Calculated properties

crystal & space group & system & method & result & experiment \\
\hline
HfSn4S10 & C2/m & - & GW (G0W0 from r2SCAN) & calculated band-gap energy 2.0 eV & - \\
SbTe5 & P2/m & +2% biaxial strain in the (001) plane & HSE06 & lowest ω_opt(Γ) (< 0 if imaginary) -73.91 cm^-1 & - \\
LiAlSnS4 & I-4 & - & PBEsol & C33 43.58 GPa; C44 26.45 GPa; isotropic Poisson ratio (VRH) 0.264; longitudinal wave speed c_L in a polycrystal 4.035 km/s; S-wave velocity of the polycrystalline material 2.284 km/s; Debye temperature from elastic constants 266.9 K & - \\
rhombohedral BaMgPdCd & #160 & - & PBEsol & average DOS within approximately ±0.2 eV of the Fermi level 0.608 states/eV per atom; mean Fermi speed 5.036 10⁵ m/s; Hill shear modulus 15.96 GPa; E_VRH 41.95 GPa; C11 73.79 GPa; C12 36.26 GPa & - \\
Mg2SSe & R-3m & -0.5% biaxial strain in the (0001) plane & optB88-vdW & strain-induced change in total energy 0.426 meV atom⁻¹; ⟨σ_∥⟩ (tension positive) -0.716 GPa & - \\
tetragonal ZrInZn2 & #123 & - & HSE06 & calculated band-gap energy 0.0 eV & - \\
SrBi2O4 & C2/m & +0.75% biaxial strain in the (100) plane & rVV10 & strain-induced change in total energy 0.517 meV atom⁻¹; ⟨σ_∥⟩ (tension positive) 0.596 GPa & - \\
trigonal ZrMo3S6Te2 & #156 & - & BEEF-vdW & average DOS within approximately ±0.4 eV of the Fermi level 0.241 states/eV per atom; highest spin moment of any atom 0.039 μB & - \\
tetragonal SrRuRhAs2 & #119 & - & HSE06 & incompressibility 87 GPa & - \\
rhombohedral In2Ga3P3As2 & #160 & (11-20) plane strained biaxially by +1% & LDA & calculated band-gap energy 0.0 eV & - \\
orthorhombic GeSi5 & #44 & - & PET-OMAD-S (machine-learned potential) & incompressibility 84 GPa & - \\
monoclinic HfTiTe4 & #10 & - & r2SCAN+D3(BJ) & cell parameter a 6.637 Å; cell parameter along the b axis 3.877 Å; length of lattice vector c 6.728 Å; mass per unit volume 7.067 g/cm3; mean distance to the closest neighbouring atom 2.801 Å; ∠(a, c) of the conventional cell 90.07 ° & c = 6.578 Å (X-ray diffraction, on the paper's own axes) \\